First-principles data

formula & symmetry & case & experiment & method & remark & result \\
\hline
SrPbCl$_4$ & No. 166 & uniaxial strain ε = +4.5% along [11$\bar{2}$0] & - & r2SCAN & - & calculated energy gap 4.7 eV \\
CaGa$_2$ & No. 227 & - & - & PBEsol & - & volume 20 A^3/atom \\
cobalt monogermanide & No. 166 & - & - & PET-OMat-S (machine-learned potential) & - & enthalpy of formation 0.0 eV per atom \\
ordered Sc$_{0.5}$Ga$_{0.5}$N & No. 166 & lattice fixed to that of ScAlN$_2$ & - & PBEsol & - & static ε$_r$ 36 \\
Tl2InBi3 & P-3m1 & - & - & PET-OMat-S (machine-learned potential) & - & volume 32 A^3/atom \\
CdCu3O4 & Pm & - & - & PET-OMat-S (machine-learned potential) & without LO-TO splitting & maximum zone-center phonon frequency (no LO-TO splitting) 491 cm-1 \\
VRu$_2$TaO$_8$ & No. 35 & - & - & r2SCAN & - & average DOS within approximately ±0.4 eV of the Fermi level 0.396 states/eV per atom \\
YAg2 & P6/mmm & - & - & MACE-MPA-0 (machine-learned potential) & - & lowest optical phonon frequency at Γ (imaginary shown as negative) 64.40 cm-1 \\
NbO2 & C2/m & +2.4% biaxial strain in the (100) plane & - & r2SCAN & doubtful & distance from niobium to the closest atom in its first coordination shell 1.779 Å \\
Sc$_5$In$_2$N$_7$ & No. 71 & -2.4% strain along the [100] axis, no transverse cell relaxation & - & PBEsol & - & average nearest-neighbor distance 2.209 Å; distance from scandium to the closest atom in its first coordination shell 2.173 Å; longest Sc bond length in the first coordination shell 2.268 Å \\
AlB2-type ZrB2 & P6/mmm & - & - & SCAN & - & calculated energy gap 0.0 eV \\
L11 NiCu & R-3m & - & - & revPBE & - & average Fermi velocity 3.326 10⁵ m/s; largest atomic spin magnetic moment 0.140 μ_B \\
B$_4$PAs$_2$Sb & No. 25 & - & - & PBE & doubtful & mean high-frequency relative permittivity 10.35; static refractive index n(0) averaged over directions 3.217 \\
CdCl2 & R-3m & +2% biaxial strain in the (0001) plane & unstrained CdCl2 (R-3m): band gap 6.4 eV (single crystal, near-normal-incidence reflectance) & GW (G0W0@PBE) & - & calculated E$_g$^dir 5.275 eV \\
PtNi$_3$ & No. 47 & uniaxial strain ε = +2.4% along [010] & - & WC & - & calculated energy gap 0.0 eV \\
ordered GeZr$_{0.5}$Ti$_{0.5}$O$_3$ & No. 123 & - & - & MACE-MPA-0 (machine-learned potential) & without LO-TO splitting & maximum zone-center phonon frequency (no LO-TO splitting) 747 cm-1 \\
B$_2$NAs & No. 12 & - & - & r2SCAN & - & average DOS within approximately ±0.2 eV of the Fermi level 0.112 states/eV per atom \\
ordered In$_{0.5}$Al$_{0.5}$As$_{0.5}$Sb$_{0.5}$ & No. 25 & uniaxial strain ε = +1.2% along [001] & - & PBEsol & - & lowest optical phonon frequency at Γ (imaginary shown as negative) 54.95 cm-1 \\
InScO$_3$ & No. 194 & - & - & HSE06 & - & calculated E$_g$^dir 3.978 eV \\
Co4HfZrSi4 & C2/m & -1.6% biaxial strain in the (001) plane & - & PET-OMat-S (machine-learned potential) & - & ΔE vs. the undeformed cell 7.131 meV atom⁻¹; mean in-plane stress σ$_∥$ (positive = tensile) -5.440 GPa \\
La$_2$Sb & No. 139 & - & - & BLYP & - & average DOS within approximately ±0.2 eV of the Fermi level 1.420 states/eV per atom \\
Ag$_2$CuSn & No. 25 & - & - & PBEsol & - & unit-cell parameter a 4.616 Å; lattice parameter b 5.856 Å; lattice parameter c 4.977 Å; density ρ 9.826 g/cc; average nearest-neighbor distance 2.819 Å \\
ordered Ta$_{0.5}$Nb$_{0.5}$Si$_2$ & No. 3 & shear strain of +3.38% between the [001] and [100] directions & - & optB88-vdW & - & calculated energy gap 0.0 eV \\
InGaAlP3 & P3m1 & - & - & PBEsol+D3(BJ) & doubtful: it includes the strain energy of another functional's geometry & enthalpy of formation -0.3 eV per atom \\
KBiO$_2$ & No. 99 & - & - & PBEsol & - & electron band mass 0.37 m₀ \\
InAlNSb & No. 160 & - & - & PET-OMat-S (machine-learned potential) & - & volume 22 A^3/atom \\
SrBiO2Cl & Cmcm & - & - & PBEsol & - & volume 20 A^3/atom \\
Pb$_2$TiSnO$_6$ & No. 25 & at a pressure of 8 GPa & - & PBEsol & - & volume 12 A^3/atom \\
disodium tetrasulfide & No. 164 & - & - & PBE+D3(BJ) & - & average DOS within approximately ±0.2 eV of the Fermi level 0.805 states/eV per atom; average Fermi velocity 3.566 10⁵ m/s; relative total energy (I$\bar{4}$2d phase taken as zero) 812.8 meV atom⁻¹ \\
GaAlO$_3$ & No. 8 & uniaxial strain ε = +1.5% along [100] & GaAlO3 (alloy, R-3c): band gap 6.45 eV (film, XPS energy-loss onset) & PBE0@PBE & - & calculated energy gap 5.5 eV \\
ZnSnO2 & P4mm & at 2 GPa & - & LDA & - & electron band mass 0.42 m₀ \\
lutetium disilicate & No. 227 & uniaxial strain ε = -1% along [110] & - & PBEsol & doubtful & electron band mass 1.75 m₀ \\